Calculated properties

HSE gives ordered MgS₀.₅Te₀.₅ [No. 156] a calculated minimum direct energy gap of 2.377 eV.
HSE gives Sr₂Ca₄TeS₅ [No. 5] a calculated band gap of 3.0 eV.
PBEsol on HSE06 bands+SOC gives B4N3P [Cm] an electron mobility averaged over all directions at 300 K of 543.0 cm²/(V s) and a Tr(μ_h)/3 at T = 300 K of 391.0 cm²/(V s).
optPBE-vdW gives titanium tantalum aluminum carbide (TiTa₂AlC₂) [No. 194] a formation energy from the elements of -0.7 eV atom⁻¹.
r²SCAN gives ordered Al₀.₅Ga₀.₅N [No. 26] a theoretical density of 4.747 g/cm^3, an average nearest-neighbor distance of 1.902 Å, a lattice parameter along the a axis of 3.147 Å, a lattice parameter b of 5.442 Å, a lattice constant c of 5.095 Å and an average of the 4 shortest interatomic distances from the Ga site of 1.953 Å.
AM05+SOC gives half-Heusler NbIrGe [No. 216] (remark: doubtful: it includes the strain energy of another functional's geometry) a formation energy from the elements of -0.6 eV atom⁻¹.
EAM (force field) gives the W-Pt compound WPt₅ [No. 189] (+2% axial strain in the [1-100] direction) (remark: without LO-TO splitting) a maximum zone-center phonon frequency (no LO-TO splitting) of 148 cm⁻¹.
GGA-PBEsol predicts that barium gold phosphide (Ba₂AuP) [No. 225] has a calculated band gap of 0.5 eV.
GGA-PBEsol predicts that TaGe [Pnma] has a volume per atom of 16 Å^3/atom.
WC gives magnesium cadmium mercury selenide (MgCdHgSe₃) [No. 156] (remark: doubtful: it includes the strain energy of another functional's geometry) a formation energy from the elements of -0.7 eV atom⁻¹.
DFT-LDA gives gold silver indium oxide (AuAgIn₂O₄) [No. 187] (under an applied pressure of 4 GPa) a volume per atom of 14 Å^3/atom.
GGA-PBEsol predicts that V2TaC2 [C2/c] has an elastic Debye temperature θ_D of 574.5 K.
MS-B86bl gives manganese platinum carbide (Mn₃PtC) [No. 115] a formation energy from the elements of -0.3 eV atom⁻¹.
GGA-PBEsol gives delta-WN (remark: without LO-TO splitting) a maximum zone-center phonon frequency (no LO-TO splitting) of 481 cm⁻¹.
r²SCAN gives Zn2SeTe [I-42d] a formation energy from the elements of -0.7 eV atom⁻¹.
In the lab, HfO2 (monoclinic, P21/c) shows a smallest direct gap of 5.61 eV (powder, 300 K, diffuse reflectance). r2SCAN-L predicts that anatase HfO2 [I41/amd] has a calculated minimum direct energy gap of 4.947 eV.
PET-OMat-S (machine-learned potential) predicts that copper hafnium arsenide (Cu₂HfAs₂) [No. 164] has a volume per atom of 17 Å^3/atom.
HSE predicts that Hg₂Mg₂Se₃Te [No. 115] (ε_biax = +1.6% in the (100) plane) has a calculated minimum direct energy gap of 0.838 eV, a strain-induced change in total energy of 3.455 meV/atom and an average in-plane normal stress (+ tensile, − compressive) of 1.183 GPa.
r²SCAN predicts that Cu₄Zn₂Si₂Se₅S₃ [No. 1] has a lowest zone-centre optic mode frequency (negative when imaginary) of 54.73 cm⁻¹.
HSE gives magnesium copper indium sulfide (MgCu₂In₂S₅) [No. 8] a calculated band gap of 1.3 eV.
TM gives the Mg-Sc-Ag compound Mg₄ScAg [No. 123] a volume per atom of 21 Å^3/atom.
r²SCAN predicts that AlB₇P₈ [No. 156] has an average electron effective mass of 0.33 m_e.
HSE gives SnGe3C2 [P3m1] (at 7.5 GPa) a calculated band gap of 0.0 eV.
GGA-PBEsol gives Pb₃CdTeS₃ [No. 47] an elastic Debye temperature θ_D of 208.5 K.